Calculations on In2Al2P3N (Pmm2) with hybrid DFT (HSE06) yield a calculated lowest direct band-gap energy E_dir of 1.265 eV.
Calculations on TiSi₂C₃ (P3m1) (at p = 10 GPa) with hybrid DFT (HSE06) yield a calculated lowest direct band-gap energy E_dir of 2.017 eV.
With hybrid DFT (HSE06), we obtain for Cu₂ZnCl₄ (copper zinc chloride) (P4̄2m) a calculated lowest direct band-gap energy E_dir of 3.123 eV.
With GLLB-SC, we obtain for R-Nb₂O₅ (uniaxial strain ∥ [010]: +1%) a calculated lowest direct band-gap energy E_dir of 5.183 eV. Experimentally, unstrained Nb2O5 (orthorhombic, Pbam) has a band gap of 3.5 eV.
With DFT (r2SCAN), we obtain for Al₂NP (Pmn2₁) ((001) in-plane biaxial strain of +2%, no out-of-plane cell relaxation) a calculated lowest direct band-gap energy E_dir of 0.611 eV.
With hybrid DFT (HSE06), we obtain for SnPbYI7 (Cm) a calculated lowest direct band-gap energy E_dir of 2.775 eV.
Calculations on HgPbSTe (Cm) with hybrid DFT (HSE06) (remark: doubtful) yield a calculated lowest direct band-gap energy E_dir of 1.263 eV.
Calculations on Au₃La₃SbP₂H₃ (R3) (constrained to the La₃Au₃SbAs₂H₃ lattice) with r2SCAN0 yield a calculated lowest direct band-gap energy E_dir of 1.730 eV.
With LDA+U+SOC, we obtain for CrCl3 (R-3c) a calculated lowest direct band-gap energy E_dir of 1.605 eV. In the lab, CrCl3 (monoclinic layered, C2/m) shows an optical gap of 3.1 eV (optical transmission).
With MN15, we obtain for ZrOTe (P4/nmm) a calculated lowest direct band-gap energy E_dir of 3.100 eV.
With DD-RSH-CAM, we obtain for Li2O (Fm-3m) (+1% uniaxial strain along [001], other dimensions held) a calculated lowest direct band-gap energy E_dir of 9.091 eV.
Calculations on NS (P21/c) (at 3 GPa) with HSE06+D3 (remark: doubtful: a label or description may not fit the structure that was computed) yield a calculated lowest direct band-gap energy E_dir of 3.331 eV.
With hybrid DFT (HSE06), we obtain for BaV₂O₆ (barium vanadium oxide) (Pbam) (constrained to the BaNb₂O₆ lattice) a calculated lowest direct band-gap energy E_dir of 3.073 eV.
Calculations on half-Heusler SnRhNb with r2SCANh yield a calculated lowest direct band-gap energy E_dir of 1.640 eV.
With DFT-PBEsol, we obtain for HfO₂ (hafnium oxide) (P4₂/nmc) (uniaxial strain ∥ [001]: +1.5%) a calculated lowest direct band-gap energy E_dir of 4.668 eV. As measured, unstrained HfO2 (monoclinic, P21/c) has a smallest direct gap of 5.61 eV (powder, 300 K, diffuse reflectance).
With DFT (r2SCAN), we obtain for Rb2SeBr4 (I4/mmm) a calculated lowest direct band-gap energy E_dir of 2.143 eV.
With LC-ωPBE, we obtain for Pb4SeTe3 (R-3m) a calculated lowest direct band-gap energy E_dir of 4.775 eV.
Calculations on TeOF₂ (P1) with DD-r2SCANH yield a calculated lowest direct band-gap energy E_dir of 6.020 eV.
Calculations on BiGaO2S (P4mm) with DFT-PBEsol yield a calculated lowest direct band-gap energy E_dir of 2.220 eV.
Calculations on Lu₂MgSiO₆ (R3̄) with r2SCAN50+SOC yield a calculated lowest direct band-gap energy E_dir of 10.51 eV.
Calculations on SrSn₂Se₃ (strontium tin selenide) (P3̄m1) (constrained to the CaSn₂Se₃ lattice) with HSE03 yield a calculated lowest direct band-gap energy E_dir of 0.487 eV.
With TASK, we obtain for HfTi2GeC4 (P3m1) (on the lattice of HfTi2SiC4) a calculated lowest direct band-gap energy E_dir of 1.368 eV.
Calculations on GaAl₄As₂Bi₃ (I4̄m2) with PBE0 yield a calculated lowest direct band-gap energy E_dir of 1.181 eV.
With DD-RSH-CAM, we obtain for AlBN₂ (Pmn2₁) (at p = 8 GPa) a calculated lowest direct band-gap energy E_dir of 6.937 eV.